Sn4Ge4SSe7 in Pm; DD-r²SCANH; theoretical widest gap near the Fermi level 1.134 eV; theoretical gap between filled and empty levels 1.134 eV
wolframite-type MgWO4 in P2/c, In substituting for Mg, 1 in 4; DFT-r2SCAN; theoretical widest gap near the Fermi level 3.624 eV; theoretical gap between filled and empty levels 0.000 eV; vs lab value: undoped MgWO4 (wolframite, monoclinic, P2/c): band gap 4.06 eV
Zn6S3Se2Te in P3m1, In(Zn) defect (site 4 of 6), sublattice concentration 1/18; DFT-HSE06; theoretical widest gap near the Fermi level 0.686 eV; theoretical gap between filled and empty levels 0.000 eV
YScN2 in P-3m1; DFT-HSE06; theoretical widest gap near the Fermi level 0.901 eV; theoretical gap between filled and empty levels 0.901 eV
SrTe2 in Pnma, Se(Te) defect (8-fold site), dopant: Se, 6.25%; DFT-HSE06; theoretical widest gap near the Fermi level 0.849 eV; theoretical gap between filled and empty levels 0.849 eV
In4Al4P3As5 in Cm; PBEsol+D3(BJ); theoretical widest gap near the Fermi level 0.809 eV; theoretical gap between filled and empty levels 0.809 eV
double perovskite Sr2GdRuO6, Gd(Sr)^{×} defect, supercell of 40 atoms; HISS (remark: not the ground state); theoretical widest gap near the Fermi level 0.989 eV; theoretical gap between filled and empty levels 0.989 eV; net spin moment of the cell 46 μB; largest spin moment on one atom 6.954 μB
BiN9 in P-1, v(N)^{×} defect (site 3 of 9), supercell of 40 atoms; optB88-vdW; theoretical widest gap near the Fermi level 2.066 eV; theoretical gap between filled and empty levels 0.000 eV